Simulation summary

With GW (G0W0 from r2SCAN), we obtain for TaI3F6 (space group P1) (start: r²SCAN) a calculated energy gap of 3.69 eV.

With DD-r2SCANH with spin-orbit coupling, we obtain for monoclinic Rb2Ba2CeO5 (space group C2) a calculated energy gap of 5.17 eV.

Calculations on wurtzite magnesium telluride with HSE yield a calculated energy gap of 3.38 eV. Experiment gives it a band gap of 3.49 eV (β, wurtzite, direct).

With HSE, we obtain for triclinic Na5LiB2P4 (space group P-1) a calculated energy gap of 2.86 eV.

With HSE, we obtain for orthorhombic TlNbWO6 (space group Imma) a calculated energy gap of 4.16 eV.

With an optimally tuned hybrid with spin-orbit coupling, we obtain for tellurite (tellurium(IV) oxide) a calculated energy gap of 3.87 eV. In experiments on it, the optical gap is 3.7 eV (optical absorption).

With HSE, we obtain for orthorhombic LiBr·H2O (space group Pmma) a calculated energy gap of 5.79 eV.

Calculations on cubic Ir2As (space group Fm-3m) with r²SCAN yield a calculated energy gap of 0.00 eV.

With HSE06+D3, we obtain for TlOCl (space group Pmmn) a calculated energy gap of 1.95 eV.

Calculations on Na4WMo3O14 (space group C2/c) with r2SCAN+rVV10 yield a calculated energy gap of 3.70 eV.

With r²SCAN, we obtain for monoclinic ReAuP4 (space group C2/m) a calculated energy gap of 0.00 eV.

Calculations on orthorhombic indium oxide hydroxide (space group Cmc2_1) with HSE yield a calculated energy gap of 3.49 eV. In the lab, InO(OH) (Pmn21) shows an optical gap of 3.7 eV (at an unstated temperature, by diffuse reflectance, on a powder).

With r²SCAN, we obtain for rhombohedral La2MgZrO6 (space group R-3) a calculated energy gap of 4.76 eV.

With r²SCAN, we obtain for tetragonal Li4Ru (space group I4/mmm) a calculated energy gap of 0.00 eV.

With r2SCAN+rVV10, we obtain for trigonal Cs2LiBiBr6 (space group P-3m1) a calculated energy gap of 3.61 eV.

Calculations on hexagonal Sc5Ga3 (space group P6_3/mcm) with GGA-PBEsol yield a calculated energy gap of 0.00 eV.

Calculations on triclinic Rh3Ga5 (space group P-1) with r2SCAN+rVV10 yield a calculated energy gap of 0.00 eV.

With DD-RSH-CAM with spin-orbit coupling, we obtain for hexagonal NaSrP (space group P-62m) a calculated energy gap of 2.27 eV.

Calculations on Na6Pd2As (space group P-62m) with r²SCAN yield a calculated energy gap of 0.00 eV.

With r2SCAN+rVV10, we obtain for orthorhombic bismuth(I) bromide (space group Pnma) a calculated energy gap of 0.37 eV. Experiment gives BiBr (C2/m) a band gap of 0.26 eV (4.2 K, scanning tunnelling spectroscopy away from step edges).

Calculations on rhombohedral Li7Si2 (space group R-3m) with GGA-PBEsol yield a calculated energy gap of 0.00 eV.

Calculations on rhombohedral Ca2ScSbO6 (space group R3) with G0W0 with spin-orbit coupling yield a calculated energy gap of 6.67 eV.

With HSE, we obtain for tetragonal Hg2Nb2O7 (space group I4_1md) a calculated energy gap of 2.11 eV. Experimentally, Hg2Nb2O7 (Fd-3m) has a band gap of 1.8 eV.

Calculations on monoclinic Sr2PbO3 (space group C2) with HSE yield a calculated energy gap of 3.41 eV.